Simulation summary

crystal; space group; system; method; remark; result; observed
intermetallic ZrTa3; Fm-3m, cubic; -; EAM (force field); -; volume 19.1 Å3/atom; -
Li2HgSiSe4; Aem2, orthorhombic; -; r2SCAN; -; "hole effective mass (harmonic mean over directions) 0.970 m0; ΔE vs. I-42m order 5.479 meV atom⁻¹"; -
C12H14N4O6Zn; P-1, triclinic; -; HSE06+D3(BJ); -; volume 9.7 Å3/atom; volume = 10.34 Å³/atom (273 K, diffraction)
ordered Ba0.5Sr0.5Ni3; R-3m, rhombohedral; under an applied pressure of 4 GPa; r2SCAN; -; DOS within ~0.2 eV of EF 0.808 states/eV per atom; -
paramontroseite vanadium dioxide; -; -; optB88-vdW; -; "DOS within ~0.4 eV of EF 0.529 states/eV per atom; spin polarisation in the vicinity of the Fermi level 87.59 %; largest on-site spin moment 1.021 μB"; -
Ni7Si; P-6m2; -; PET-OMat-S (machine-learned potential); -; incompressibility 207 GPa; -
indium gallium aluminum antimonide In3GaAl2Sb6; Cm, monoclinic; Cm chemical order, 67% hetero-pairs; LDA; doubtful: it includes the strain energy of another functional's geometry; ΔE vs. Pm order 0.445 meV atom⁻¹; -
sodium tin trichloride (NaSnCl3); Cm, monoclinic; -; MACE-MPA-0 (machine-learned potential); -; volume 31.3 Å3/atom; -
Ag2HgSnSTe3; Cc, monoclinic; -; PBEsol; -; frequency of the lowest Γ-point optical mode (negative values denote imaginary frequencies) 19.23 cm-1; -
CsTaSb2O8; C2/m, monoclinic; -; HSE06; -; calculated Eg^dir 4.378 eV; -
barium strontium cadmium telluride Ba2SrCdTe4; P2/m, monoclinic; -; PBEsol; -; incompressibility 36 GPa; -
intermetallic Mg2LiCd3Cu2; C222, orthorhombic; -; r2SCAN; -; "D_calc 6.259 g cm⁻³; average distance from each atom to its closest neighbor 2.865 angstrom; unit-cell parameter a 5.767 angstrom; unit-cell edge length b 8.267 angstrom; lattice parameter c 5.787 angstrom; mean bond length between the Li site and its 12 nearest neighbours 2.893 angstrom"; -
intermetallic UPtGa5; P4/mmm, tetragonal; -; PBEsol; not the ground state; "D_calc 10.47 g cm⁻³; average distance from each atom to its closest neighbor 2.662 angstrom; unit-cell parameter a 4.293 angstrom; lattice parameter c 6.730 angstrom; mean bond length between the Pt site and its 8 nearest neighbours 2.564 angstrom"; a = 4.341, c = 6.813 Å (HoGa5Co type)
intermetallic TaRh2Al; P4/mmm, tetragonal; -1% axial strain in the [110] direction; optB88-vdW; -; "DOS within ~0.2 eV of EF 0.502 states/eV per atom; average vF 5.985 10⁵ m/s"; -
L10 TiIr; -; ε = -2.4% along [001], all other strain components zero; HSE12s+SOC; -; calculated electronic band gap 0.00 eV; unstrained TiIr (phase not stated): band gap = 0 eV (a metal, no gap)
C4H6N4O4; R-3; at 2 GPa; MACE-MPA-0+D3(BJ) (machine-learned potential); -; volume 9.0 Å3/atom; C4H6N4O4 (R-3) at ambient pressure: volume = 9.41 Å³/atom (293 K, diffraction)
La2CrRu3P4; P-4m2; -; optB88-vdW; -; "spin polarisation in the vicinity of the Fermi level -9.12 %; largest on-site spin moment 2.606 μB"; -
intermetallic Mn5CoPd3Pt; P4mm, tetragonal; -; HSE06; -; "DOS within ~0.2 eV of EF 0.161 states/eV per atom; spin polarisation in the vicinity of the Fermi level 8.54 %; largest on-site spin moment 4.357 μB"; -
ordered Mg0.5Cd0.5S; P-4m2, tetragonal; -; GLLB-SC; -; hole effective mass (harmonic mean over directions) 0.687 m0; -
strontium iron iridium germanide Sr2FeIr4Ge3; P-4m2, tetragonal; ε = +1.5% along [110], all other strain components zero; r2SCAN; -; net magnetic moment μ 0.37 μB/atom; -
CaCu2O3; Pmmn; +1.5% uniaxial strain along [100]; optB88-vdW; -; volume 12.6 Å3/atom; -
Ag4Cl2IBr; Fmm2, orthorhombic; -; GFN1-xTB (tight binding); -; ΔE vs. I-4 order 1.355 meV atom⁻¹; -
CdTiO3; Pnma; -; PBEsol; -; "Hill shear modulus 91.28 GPa; Hill-averaged Young's modulus 238.6 GPa; Poisson's ratio (Voigt–Reuss–Hill average) 0.307; speed of sound (longitudinal, polycrystalline) 7.178 km s⁻¹; vt (polycrystal) 3.788 km s⁻¹"; shear modulus = 98 GPa (perovskite, isotropic aggregate value), longitudinal speed of sound = 7.36 km/s (perovskite structure, polycrystal, bulk density 6.11 g/cm3), transverse speed of sound = 3.93 km/s (perovskite structure, polycrystal, bulk density 6.331 g/cm3)
Ti2V3Mo; R-3m; -; PBEsol; without LO-TO splitting; highest-frequency Γ mode without LO–TO splitting 378 cm-1; -
intermetallic MgCu3; Pmmn, orthorhombic; -; PBEsol; -; "frequency of the lowest Γ-point optical mode (negative values denote imaginary frequencies) 96.54 cm-1; spectral reflectance at 589 nm 81.87 %; extinction coefficient k at 589 nm 4.012; refractive index at 193 nm 0.890; extinction coefficient k at 193 nm 1.515"; -
ordered TlBr0.8I0.2; C2/m, monoclinic; +3% equibiaxial strain in (001), other strain components zero; r2SCAN; doubtful; hole effective mass (harmonic mean over directions) 0.494 m0; -
CuAgAl2S3Te; Cm, monoclinic; -; HSE06; -; calculated electronic band gap 2.01 eV; -
HgMg3Se3Te; P3m1, trigonal; -; PET-OMat-S (machine-learned potential); -; volume 29.4 Å3/atom; -
lanthanum nickel tin germanide LaNiSnGe2; I4mm, tetragonal; -; rMS-RPBEl; -; DOS within ~0.2 eV of EF 0.264 states/eV per atom; -
Ba2SnO2Te2; P2_1/m, monoclinic; -; r2SCAN; -; formation enthalpy -1.92 eV per atom; -
indium monoselenide (InSe); C2/m, monoclinic; -1% axial strain in the [100] direction; rSCAN; -; calculated Eg^dir 1.681 eV; unstrained InSe (hexagonal layered): smallest direct gap = 1.4 eV
intermetallic Ti3Sn; Pm-3m, cubic; +1.6% equibiaxial strain in (001), other strain components zero; PBEsol; doubtful: the average over energy may be far from the value at the Fermi level itself, and can even change the other way; DOS within ~0.2 eV of EF 1.483 states/eV per atom; -